Computed values

Within HSE, Li3NdSe6Tb2 in #12 (remark: 4f levels left out) is found to have a computed band gap of 2.24 eV. K2MoO6U in #139 was studied in r²SCAN+U, where its computed band gap equals 1.04 eV. Ba2P2Zn in #72 was studied in HSE, where its computed band gap equals 1.21 eV. Within HSE, PbCo3(P2O7)2 in P21/c is found to have a computed band gap of 4.80 eV. Rb2Te3 in Pnma was studied in HSE, where its computed band gap equals 1.39 eV. AuSbSe in #7 was studied in HSE, where its computed band gap equals 0.67 eV. Within HSE, Ca2Ni3P4Zn in #115 is found to have a computed band gap of 0.00 eV. Within HSE, IrMnO6Sr in #149 is found to have a computed band gap of 1.79 eV. Within r²SCAN, Zr2Ag in Cmcm is found to have a computed band gap of 0.00 eV. CsK(OH)I in P21/m was studied in HSE, where its computed band gap equals 4.61 eV. Within HSE, Cl6NbRb2 in #225 is found to have a computed band gap of 1.47 eV. Within GW (G0W0 from r²SCAN), S4Sc2Zn in #227 is found to have a computed band gap of 2.07 eV. In experiments on S4Sc2Zn (Fd-3m), the optical gap is 2.1 eV (at 300 K, by optical measurement). zirconium dibromide in #160 was studied in HSE, where its computed band gap equals 1.12 eV. Within HSE, rubidium tetraborate in #2 is found to have a computed band gap of 6.38 eV. Cr2LiSe6Ti in #164 was studied in HSE, where its computed band gap equals 0.00 eV. EuI3Tl in #63 was studied in HSE, where its computed band gap equals 2.89 eV. La3SbI3 in I4132 was studied in HSE, where its computed band gap equals 0.00 eV. Cu2Hf3In2Se8 in #12 was studied in HSE, where its computed band gap equals 1.25 eV. (H3O)FeMo2O8·2H2O in #1 was studied in HSE, where its computed band gap equals 3.92 eV. C9H5N3 in P21/c was studied in HSE, where its computed band gap equals 3.13 eV. AgCaP in #11 was studied in HSE, where its computed band gap equals 0.58 eV. Within r²SCAN+U, Tutton salt K2Ni(SO4)2·6H2O is found to have a computed band gap of 4.94 eV. Al2MgSe4 in #166 was studied in HSE, where its computed band gap equals 2.09 eV. Within GW (G0W0 from r²SCAN), HgSe4SnTl2 in #121 is found to have a computed band gap of 1.45 eV. Experiment gives it a band gap of 1.26 eV.